Formula & Symmetry & System & Functional & Result & measured \\
\hline
UMoO5 (uranium molybdenum oxide) & Pcca & - & r2SCAN+U & density 7.04 g/cm³; energy above competing phases -16 meV/atom & - \\
ordered CdSe0.8S0.2 & P3m1 & - & DD-RSH-CAM with spin-orbit coupling & theoretical band gap 2.0 eV & - \\
TmLuOs & Pnma & - & r²SCAN & shear modulus 34 GPa; Young's modulus 91 GPa & - \\
NdBi2O4Cl & P4/mmm & - & r²SCAN & volume 18 Å³/atom & volume 17.16 Å³/atom (diffraction) \\
RhPd15B8 & Cm & - & r²SCAN & net moment 0.0 μB/atom & - \\
face-centered cubic cobalt metal & - & (111)-oriented surface & r²SCAN & work function 5.1 eV & Co (fcc, Fm-3m): work function 5 eV \\
Hf3Sn & I4/mmm & - & r2SCAN+rVV10 & shear modulus 71 GPa; Young's modulus 177 GPa & - \\
LaWBO6 & P2_1 & - & HSE & theoretical band gap 5.4 eV & - \\
Sc3Si (scandium silicide) & P4_2/n & (201)-oriented surface & r²SCAN & work function 3.2 eV & - \\
Sc2BiSe (scandium bismuth selenide) & P-6m2 & - & r²SCAN & shear modulus 43 GPa; Young's modulus 107 GPa & - \\
Ca3Pd2Zn3 intermetallic & Cmcm & - & r²SCAN & net moment 0.0 μB/atom & - \\
Fe11Pt5 intermetallic & P4/mmm & (001)-oriented surface & r²SCAN & surface energy 2.2 J/m2 & - \\